DFT results

LuY₂CuO₆ (space group P2/c) was studied in DFT-r2SCAN, where its calculated density equals 6.71 g cm⁻³, its decomposition energy (negative if stable) equals 26 meV/atom and its cohesive energy (E_coh) equals 6.41 eV per atom.
Measurements on SrFe2As2 (I4/mmm) find a volume of 19.04 Å³/atom (diffraction). Within DFT-r2SCAN, SrFe2As2 (space group I4/mmm) is found to have an average volume per atom of 20.0 A^3/atom.
HgIn₁₅O₂₄ (space group P1) was studied in DFT-HSE06, where its theoretical bandgap energy equals 1.48 eV.
Within DFT-r2SCAN, scandium oxide (space group Pbcn) is found to have a magnetic moment of 0.00 μ_B/atom.
Within r2SCAN+rVV10, a (11-20)-oriented lithium borocarbide surface (space group P6₃/mmc) (remark: about 0.9 eV more on a face of like energy) is found to have an E_vac − E_VBM (semilocal DFT) of 3.90 eV and a depth of the conduction band minimum below the vacuum level in semilocal DFT of 2.83 eV.
Within DFT-r2SCAN, Cu2ThSe3 (space group Cmcm) is found to have a calculated density of 7.58 g cm⁻³, a decomposition energy (negative if stable) of 61 meV/atom and a cohesive energy (E_coh) of 4.60 eV per atom.
BaRu₂P₂ (space group I4/mmm) (face: (0 0 1)) was studied in DFT-r2SCAN, where its average surface energy of the equilibrium crystal shape equals 1.22 J m⁻², its Wulff area fraction of the main facet family equals 32 %, its flatness of the equilibrium crystal shape equals 1.84, its elongation of the crystal's equilibrium form equals 1, its degree of sphericity of the equilibrium crystal habit equals 0.89 and its formation energy E_f of 5 nm NPs equals -0.878 eV per atom.
a (101)-oriented FeCo₂B surface (space group Pnma) was studied in DFT-r2SCAN, where its surface energy equals 2.69 J m⁻².
Within DFT-r2SCAN, a (10-1)-oriented LuTa₂C₃ surface (space group C2/m) is found to have a surface energy of 1.54 J m⁻².
Within DFT-r2SCAN, Mo₃As (space group P4/nmm) is found to have a magnetic moment of 0.00 μ_B/atom.
Within DFT-HSE06, Be₂Si₃CN₄ (space group P2₁) is found to have an enthalpy of formation of -1.07 eV per atom.
Within DFT-r2SCAN, a (001)-oriented γ′-vanadium pentoxide surface is found to have a surface energy of 0.33 J m⁻².
Ga₄Sb₂O₉ (space group Pbam) (carriers: electrons) was studied in DFT-HSE06, where its minimum eigenvalue of the electron effective mass tensor at the HSE06 level equals 0.50 m_0, its HSE06 electron effective mass along the heaviest direction equals 1.34 m_0, its assured electron density-of-states effective mass (HSE06) equals 0.72 m_0, its n-type Fermi surface complexity factor N_v*K* from HSE06 equals 1.1, its assured Fermi surface complexity factor for electrons from HSE06 equals 1.1 and its minimum vertical separation between the two lowest conduction bands near the CBM (HSE06) equals 0.84 eV.
Within DFT-r2SCAN, a (001)-oriented Al₅Si₁₈C₂₀PN₄ surface (space group P1) (remark: may be polar) is found to have a surface energy of 3.45 J m⁻².
Y18FeMo5O36 (space group P-3) was studied in r2SCAN+U (remark: the magnetic order is undecided), where its magnetic moment equals 0.07 μ_B/atom.
Within DFT-r2SCAN, Y₂CuAu₃ (space group Cm) is found to have a calculated density of 11.21 g cm⁻³, a cohesive energy (E_coh) of 4.48 eV per atom and an electronic density of states at the Fermi level N(E_F) of 0.403 per eV per atom.